When La₄BiSb (space group Cmmm, no. 65) is calculated with AM05 (remark: doubtful: it includes the strain energy of another functional's geometry), the E_form is -0.83 eV/atom.
We ran PBE on Pb₂SnTiO₆ (space group P4/mmm, no. 123) and found that its E_form is -1.79 eV/atom.
When Sn2SSe (space group R-3m) is calculated with PW91, the E_form is -0.50 eV/atom.
When ordered HfGe₀.₅Si₀.₅Te (space group P-4m2, no. 115) is calculated with PET-MAD-S 1.6 (machine-learned potential) (remark: doubtful: it relaxed to a cell whose proportions differ from the given one's by over 8%), the E_form is -0.78 eV/atom.
When a nanosheet of MnPTe₃ is calculated with SevenNet-0 (machine-learned potential), the E_form is -0.11 eV/atom.
When PtNiCo₃ (space group P3m1, no. 156) is calculated with SevenNet-0 (machine-learned potential), the E_form is 0.18 eV/atom.
When a sheet of HfSnTe4 is calculated with PBEsol (remark: doubtful: it includes the strain energy of another functional's geometry), the E_form is -0.38 eV/atom.
In the lab, ZrSi2 (Cmcm) shows a formation enthalpy of -159 kJ/mol (298 K). We ran r2SCAN+rVV10 on ZrSi2 (space group Fddd) (remark: doubtful: it includes the strain energy of another functional's geometry) and found that its E_form is -0.56 eV/atom.
When HfSiC₂ (space group P3m1, no. 156) is calculated with PET-OMat-S (machine-learned potential), the E_form is -0.10 eV/atom.
When Mn₂Fe₂N (space group Cmmm, no. 65) is calculated with r²SCAN (remark: doubtful: it includes the strain energy of another functional's geometry), the E_form is -0.09 eV/atom.
We ran revTPSS on ordered InP₀.₂As₀.₈ (space group I-4m2, no. 119) (remark: doubtful: it includes the strain energy of another functional's geometry) and found that its E_form is -0.16 eV/atom.
We ran PET-OMat-S (machine-learned potential) on NiCuSn₂ (space group P-6m2, no. 187) and found that its E_form is -0.13 eV/atom.
We ran WC on a nanosheet of NbSnS₄ and found that its E_form is -0.57 eV/atom.
When Pb2ZrTiO6 (space group Pmm2) is calculated with LDA (remark: doubtful: it includes the strain energy of another functional's geometry), the E_form is -2.67 eV/atom.
When ordered K₀.₅Li₀.₅TaO₃ (space group Pmm2, no. 25) is calculated with SevenNet-0+D3(BJ) (machine-learned potential), the E_form is -2.73 eV/atom.
We ran PBE on Hg3Ga (space group P63/mmc) and found that its E_form is 0.05 eV/atom.
We ran MACE-MPA-0 (machine-learned potential) on InAl₂Sb₃ (space group Cm, no. 8) and found that its E_form is -0.15 eV/atom.
When CoAgCu2 (space group P2/m) is calculated with PET-OMat-S (machine-learned potential), the E_form is 0.27 eV/atom.
As measured, VO2 (distorted TiO2 type, P21/c) has a formation enthalpy of -718 kJ/mol. When VO₂ (space group I4/m, no. 87) (magnetic ordering: ferromagnetic) is calculated with PBE, the E_form is -2.33 eV/atom.
We ran MACE-MPA-0 (machine-learned potential) on Ti2YScO6 (space group P3m1) and found that its E_form is -3.14 eV/atom.
We ran PBE on Ca₅Ge₃H (space group I4/mcm, no. 140) and found that its E_form is -0.63 eV/atom.
When In₂PCl (space group P-6m2, no. 187) is calculated with rev-vdW-DF2, the E_form is -0.26 eV/atom.
We ran r²SCAN on LiCuClBr (space group P3m1, no. 156) and found that its E_form is -1.19 eV/atom.
In the lab, Ni2In3 (P-3m1) shows a formation enthalpy of -104 kJ/mol (at 298 K). We ran PBEsol on Ni₂In₃ (space group P-3m1, no. 164) and found that its E_form is -0.21 eV/atom.